As measured, UIrGa5 (P4/mmm) has a volume of 17.96 Å³/atom (diffraction). With DFT-r2SCAN, we obtain for UIrGa5 (P4/mmm) an average volume per atom of 18 A^3/atom.